The (112̄0) surface plane of ScCaSe₂ [R3̄m] (7.9 Å film) was studied in HSE06, where its computed band gap equals 0.00 eV. Within HSE06, a slab model of the (100) surface of IrHf₂Si₂ (about 8 Å thick (on the ordered crystal's own axes), with Co for the outermost Ir) is found to have a computed band gap of 0.00 eV. rock-salt NbC [Fm-3m] was studied in HSE06, where its computed band gap equals 0.00 eV. In experiments on it, the band gap is 0 eV (NaCl type, a metal, no gap). Within r2SCAN+rVV10, a nanosheet of ReZrSe₄ [C2/m] (2 layers) is found to have a computed band gap of 0.00 eV. Within HSE06, the (100) surface plane of Ni₄Pt₂Co₃ [C2/m] (11.4 Å film) is found to have a computed band gap of 0.00 eV. Within HSE06, the (100) surface plane of GaZn₂Co₂ [P4/mbm] (5.9 Å film) is found to have a computed band gap of 0.00 eV. The (11-20) surface of delafossite ScAgO2 [R-3m] (8.0 Å film) was studied in HSE06, where its computed band gap equals 3.50 eV. In the lab, bulk ScAgO2 (R-3m) shows an optical gap of 3.8 eV (powder, diffuse reflectance). Within r²SCAN, Sr2CaAs2O8 [R-3m] is found to have a computed band gap of 4.91 eV. Within HSE06, the (100) surface plane of Si₃C₂Ge [Pmn2₁] (4.7 Å film) is found to have a computed band gap of 0.00 eV. Within PBEsol, Cr₃Ta₄ [P6/mmm] is found to have a computed band gap of 0.00 eV. Within HSE06, Zn₂Cd₃CaN₂As₂ [Pm] is found to have a computed band gap of 0.00 eV. The (001) surface plane of Pd₂MgAs [Pnma] (11.2 Å film) was studied in HSEsol, where its computed band gap equals 0.00 eV. Within mBEEF, the (010) surface plane of Pb₃SeTe₂ [C2/c] (6.7 Å film) (remark: doubtful: the gap is so narrow that the bands may be crossed or inverted) is found to have a computed band gap of 0.07 eV. The (100) surface plane of Al₃In₂N₅ [C2] (10.9 Å film) was studied in HISS, where its computed band gap equals 1.98 eV. Within r²SCAN, the (100) surface plane of In₆Rh₄La [I4̄2m] (10.3 Å film) is found to have a computed band gap of 0.00 eV. Within HISS, NiNbAs [Pnma] is found to have a computed band gap of 0.00 eV. The (101̄0) surface plane of In₂Ti₆O [P3̄m1] (10.2 Å film) was studied in LDA, where its computed band gap equals 0.00 eV. The (001) surface plane of Zn₅Au [P2₁/m] (11.3 Å film) was studied in HSE06, where its computed band gap equals 0.00 eV. The (110) surface plane of BiCuCa [F4̄3m] (7.0 Å film) was studied in optB88-vdW, where its computed band gap equals 0.34 eV. The (100) surface plane of Al₃Ag [P4/nmm] (5.7 Å film) was studied in HISS, where its computed band gap equals 0.00 eV. The (100) surface plane of Li₂KF₃ [I4/mmm] (3.8 Å film) was studied in N12-SX, where its computed band gap equals 7.53 eV. Tl₂PdF₆ [Fm3̄m] was studied in HSE03, where its computed band gap equals 3.45 eV. The (112̄0) surface plane of Ru₅Mo₂ [R3̄m] (5.4 Å film) was studied in LDA, where its computed band gap equals 0.00 eV. The (010) surface plane of HgAg₂SiSeTe₃ [Cm] (4.4 Å film) was studied in r²SCAN, where its computed band gap equals 1.68 eV.